First-principles data

Hf4Ag3PdCu4 (space group Pmm2) by r²SCAN -> density of states within about 0.4 eV of the Fermi level 0.417 states/eV per atom, energy relative to the I4mm order -2.308 meV/atom
MnFe3Ni12 (space group P4/mmm), +0.5% uniaxial strain along [110] by r²SCAN -> density of states within about 0.4 eV of the Fermi level 0.548 states/eV per atom, spin polarisation near the Fermi level -46.76 %, largest spin moment on one atom 3.666 μB, energy relative to the unstrained cell 0.247 meV/atom, uniaxial stress, positive in tension 1.410 GPa
Al3 Co2 Cu1 (space group I4/mmm), shear strain of +2.25% between the [100] and [001] directions by mBEEF -> density of states within about 0.4 eV of the Fermi level 0.467 states/eV per atom
Au2 Bi1 In1 (space group Pmmn) by LDA -> density of states within about 0.4 eV of the Fermi level 0.379 states/eV per atom
Sc5Ge3 (space group P63/mcm), +3% biaxial strain in the (0001) plane by r²SCAN+SOC (remark: doubtful: the average over energy may be far from the value at the Fermi level itself, and can even change the other way) -> density of states within about 0.4 eV of the Fermi level 0.651 states/eV per atom
Co1 Cr6 Nb2 Ni1 Zr2 (space group P2/m), lattice parameters set to Ta$_{2}$Nb$_{2}$Cr$_{6}$CoNi values by HSEsol -> density of states within about 0.4 eV of the Fermi level 0.777 states/eV per atom
Ta2Nb4As3Bi3 (space group Cm), +1.5% biaxial strain in the (100) plane by r²SCAN -> density of states within about 0.4 eV of the Fermi level 0.409 states/eV per atom, energy relative to the unstrained cell 6.716 meV/atom, mean in-plane stress, positive in tension 3.579 GPa
Hf3 Se5 Te3 Ti1 (space group P3m1) by HSE06+D3(BJ) -> density of states within about 0.4 eV of the Fermi level 0.178 states/eV per atom
Ge2STe3 (space group P-3m1), on the lattice of Hf2STe3 by LDA -> density of states within about 0.4 eV of the Fermi level 0.640 states/eV per atom
TiVO4 (space group Pmmm) by PBEsol -> density of states within about 0.4 eV of the Fermi level 0.401 states/eV per atom, spin polarisation near the Fermi level 81.20 %, largest spin moment on one atom 0.996 μB, energy relative to the I41md order 6.191 meV/atom
Co1 Mg1 Ni3 O8 (space group R$\bar{3}$m) by r²SCAN -> density of states within about 0.4 eV of the Fermi level 0.658 states/eV per atom, shear modulus (Hill average) 66.18 GPa, Young's modulus (Hill average) 167.3 GPa, elastic constant C11 336.0 GPa, elastic constant C12 113.0 GPa, elastic constant C13 48.39 GPa
Cu2 Mg3 P4 Pb2 (space group P$\bar{3}$m1) by HSE06 -> density of states within about 0.4 eV of the Fermi level 0.115 states/eV per atom
B2 Ti1 V1 (space group P2$_{1}$/c) by r²SCAN -> density of states within about 0.4 eV of the Fermi level 0.405 states/eV per atom
Ge6 Pt7 Zr4 (space group Im$\bar{3}$m) by WC -> density of states within about 0.4 eV of the Fermi level 0.735 states/eV per atom
Re2 S1 Te7 Zr2 (space group P3m1) by PBEsol -> density of states within about 0.4 eV of the Fermi level 0.618 states/eV per atom
sigma-phase Ta$_{2}$Al, +0.5% strain applied along the [100] axis by PBEsol -> density of states within about 0.4 eV of the Fermi level 0.630 states/eV per atom, energy relative to the unstrained cell 0.362 meV/atom, uniaxial stress, positive in tension 1.415 GPa
Mn3 Rh1 (space group P$\bar{4}$m2), shear strain of +3.6% between the [001] and [110] directions by PBEsol -> density of states within about 0.4 eV of the Fermi level 1.106 states/eV per atom, largest spin moment on one atom 2.029 μB, energy relative to the unstrained cell 7.645 meV/atom, shear stress 5.723 GPa [lab value: unstrained Mn3 Rh1 (Pm-3m): ordered moment = 3.6 μB (for Mn, 77 K, neutron powder diffraction)]
Al3 Nb1 Ru4 (space group I4$_{1}$/amd) by HSE06 -> density of states within about 0.4 eV of the Fermi level 0.330 states/eV per atom
NbRu5CoAl5 (space group I-4m2), at 12 GPa by PBEsol -> density of states within about 0.4 eV of the Fermi level 0.544 states/eV per atom
C$_{20}$H$_{16}$Br$_{4}$FeS$_{8}$Se$_{8}$ (space group P$\bar{1}$), -0.5% strain applied along the [010] axis by SOGGA -> density of states within about 0.4 eV of the Fermi level 0.127 states/eV per atom, spin polarisation near the Fermi level -43.84 %, largest spin moment on one atom 3.609 μB
Hf4 Se7 Te1 (space group P3m1), under biaxial strain of -4.5% in the (0001) plane by TPSS -> density of states within about 0.4 eV of the Fermi level 0.191 states/eV per atom
C1 Si4 Sn1 (space group P3m1), under biaxial strain of -2% in the (0001) plane by rev-vdW-DF2 -> density of states within about 0.4 eV of the Fermi level 0.246 states/eV per atom, mean in-plane stress, positive in tension -3.020 GPa
Pt2PdSe6 (space group P-31c) by r²SCAN+D3(BJ) -> density of states within about 0.4 eV of the Fermi level 0.301 states/eV per atom, energy relative to the P-31m order with 67% unlike pairs 3.257 meV/atom
Al3 Ru1 Ta2 (space group P6$_{3}$/mmc) by HSE06 -> density of states within about 0.4 eV of the Fermi level 0.468 states/eV per atom